Calculated properties

Within optB86b-vdW, AgAsSe2 (No. 166) is found to have a lattice constant a of 3.903 Å and a lattice parameter c of 19.399 Å. When it is measured, a = 3.915, c = 20.376 Å (diffraction).

L12 LaPd3 was studied in DFT-PBEsol, where its lattice constant a equals 4.150 Å. Measurements on it find a = 4.228 Å (diffraction).

Within r2SCANh, calcite-type vanadium borate is found to have a lattice constant a of 4.612 Å and a lattice parameter c of 14.503 Å. In experiments on it, a = 4.573, c = 14.32 Å (diffraction).

Within r2SCAN+D3, C14 HfMn2 (P63/mmc) is found to have a lattice constant a of 5.122 Å and a lattice parameter c of 8.210 Å. Experimentally, it has a = 4.995, c = 8.213 Å (diffraction).

Within vdW-DF-cx, beta-germanium disulfide (No. 14) is found to have a lattice constant a of 6.713 Å, a unit-cell parameter b of 16.125 Å, a lattice parameter c of 11.387 Å and an angle between the a and c axes of 90.73 deg. Measurements on it find a = 6.695, b = 16.037, c = 11.423 Å (monoclinic layered, single crystal, 300 K, single-crystal X-ray diffraction, on the paper's own axes).

alpha-titanium (No. 194) was studied in AM05, where its lattice constant a equals 2.902 Å and its lattice parameter c equals 4.594 Å. In experiments on it, a = 2.95 Å (α, 298 K).

Within rev-vdW-DF2, scheelite hafnium germanate is found to have a lattice constant a of 4.875 Å and a lattice parameter c of 10.539 Å. Measurements on it find a = 4.85, c = 10.5 Å (scheelite).

Hg2SO4 (mercurous sulfate) (No. 13) was studied in optB88-vdW, where its lattice constant a equals 6.330 Å, its unit-cell parameter b equals 4.465 Å, its lattice parameter c equals 8.529 Å and its angle between the a and c axes equals 92.64 deg. Measurements on it find a = 6.277, b = 4.429, c = 8.36 Å (single crystal, 295 K, single-crystal X-ray diffraction, on the paper's own axes).

brownmillerite Sr2Co2O5 (No. 46) was studied in PBE+U, where its lattice constant a equals 16.115 Å, its unit-cell parameter b equals 5.567 Å and its lattice parameter c equals 5.441 Å. When it is measured, a = 5.47, b = 5.574, c = 15.745 Å (brownmillerite, on the paper's own axes).

Within BLYP, α-tungsten monoboride is found to have a lattice constant a of 3.174 Å and a lattice parameter c of 17.186 Å. Experiment gives it a = 3.1, c = 17 Å (tetragonal).

Within PBE0, Nb5Si3 (pentaniobium trisilicide) (No. 140) is found to have a lattice constant a of 6.548 Å and a lattice parameter c of 11.866 Å. Experimentally, Nb5Si3 (I4/mcm) has a = 6.57, c = 11.884 Å (α, tetragonal, Cr5B3 type).

L12 ScPt3 (Pm-3m) was studied in rev-vdW-DF2, where its lattice constant a equals 3.982 Å. As measured, ScPt3 (Pm-3m) has a = 3.958 Å (diffraction).